We ran Boltzmann equation in r²SCAN on SnWO4 [Pnna] and found that its fraction of the phonon thermal conductivity carried by interband tunneling at 300 K (r2SCAN BTE) is 33.33 %, its ratio of maximum to minimum directional lattice thermal conductivity at 300 K from the Boltzmann transport equation with the r2SCAN functional is 1.17, its r2SCAN phonon thermal conductivity κph in the direction of poorest heat conduction at 300 K is 1.62 W/m-K, its average relative linewidth ⟨Γ/ω⟩ at 300 K from the r2SCAN phonon Boltzmann equation is 6.81 % and its average lattice thermal conductivity at 300 K from the Boltzmann transport equation with r2SCAN is 1.72 W/m-K.

When urea (CH4ON2) [P-42_1m, tetragonal] is calculated with DFT (r2SCAN), the ΔHf is -0.55 eV atom⁻¹. In experiments on it, the formation enthalpy is -333.4 kJ/mol (298.15 K, oxygen-bomb combustion calorimetry).

When Zn9Cu7 [Pm-3m, cubic] is calculated with DFT (r2SCAN), the energy width ΔE of the transparent range above the lowest plasmon resonance is 0.00 eV, the energy width of the hyperbolic regime is 0.00 eV, the CIELAB chroma is 36, the lightness index L* is 78, the CIE a* is 36 and the b* (yellowness/blueness) is 3.

When In12PtLa4 [Im-3m, cubic] is calculated with DFT (r2SCAN), the r2SCAN electron-phonon resistivity at 300 K in the lowest-resistivity direction is 31.41 uOhm cm.

We ran DFT (r2SCAN) on CaYCuAs2 [P63mc] and found that its net magnetic moment μ is 0.00 Bohr magnetons per atom.

We ran DFT (r2SCAN) on SnSc3N [Pm-3m, cubic] and found that its calculated energy band gap is 0.00 eV.

We ran Boltzmann equation in PET-MAD, on a structure that the potential relaxed and DFT didn't on ZnMg2Te3 [Cc, monoclinic] (temperature: 300) and found that its average κL at 300 K (MLIP, BTE) is 10.64 W/m-K, its κL along the highest-κL direction (BTE, MLIP, 300 K) is 11.72 W/m-K, its lattice thermal conductivity along the least conductive direction at 300 K (BTE, machine-learned potential) is 9.10 W/m-K, its κL,max/κL,min at 300 K (MLIP, BTE) is 1.29, its isotropic average of κl at 300 K in the absence of isotopic disorder (MLFF-based Boltzmann transport calculation) is 11.04 W/m-K and its mean ratio of phonon linewidth to phonon frequency at 300 K from the Boltzmann equation with MLIP force constants is 0.90 %.

We ran DFT (r2SCAN) on a (100)-oriented In3AsP2 surface [Imm2, orthorhombic] and found that its specific surface energy is 0.67 J m-2.

When stannite SnCdCu2Te4 (gap: own) is calculated with r²SCAN+rVV10, with independent particles, the absorber thickness for OD = 3 at λ = 193 nm is 51 nm, the n_film(193 nm) is 1.48 and the k_film(193 nm) is 2.14.

We ran isotropic Eliashberg theory in r²SCAN on Au4HfLi [C2/m, monoclinic] and found that its isotropic Eliashberg Tc is 0.0 K.

We ran DFT-PBEsol on a (221)-oriented A15 IrMo3 surface and found that its electron work function is 4.43 eV.

We ran hybrid DFT (HSE06) on thortveitite-type indium disilicate and found that its calculated direct band gap is 4.79 eV and its calculated band gap including spin-orbit coupling is 4.72 eV.

We ran hybrid DFT (HSE06) on antifluorite dicalcium germanide and found that its calculated energy band gap is 1.02 eV.

When Re2BiO6 [C2/c, monoclinic] is calculated with DFT (r2SCAN), the principal plasma energy ratio ħω_p,mid/ħω_p,max is 0.99, the solar absorptance of a flat surface is 64 %, the light transmittance τv of a layer of thickness 10 nm under daylight illumination is 67 %, the −ε′/ε″ (633 nm) is 0.00, the reflectance (633 nm) is 27 % and the polarised reflectance contrast ΔR at 633 nm is 22 points.

When double perovskite lanthanum magnesium titanate is calculated with DFT (r2SCAN), the κph,a (300 K, r2SCAN BTE) is 4.77 W/m-K, the κL along b at 300 K (r2SCAN, phonon BTE) is 3.84 W/m-K, the c-axis phonon thermal conductivity κph at T = 300 K (Boltzmann transport equation, r²SCAN meta-GGA) is 4.66 W/m-K, the phonon mean free path at 50% cumulative lattice thermal conductivity at 300 K (BTE, r2SCAN) is 73.5 nm, the lattice contribution to the thermal conductivity at 300 K (directional average, single isotope per element, r2SCAN + BTE) is 4.32 W/m-K and the r2SCAN BTE 4ph share of heat-carrying phonon scattering at T = 300 K is 5.5 %.

We ran DFT (r2SCAN) on Tb2SbO2 [I4/mmm, tetragonal] and found that its bulk elastic modulus is 81 GPa.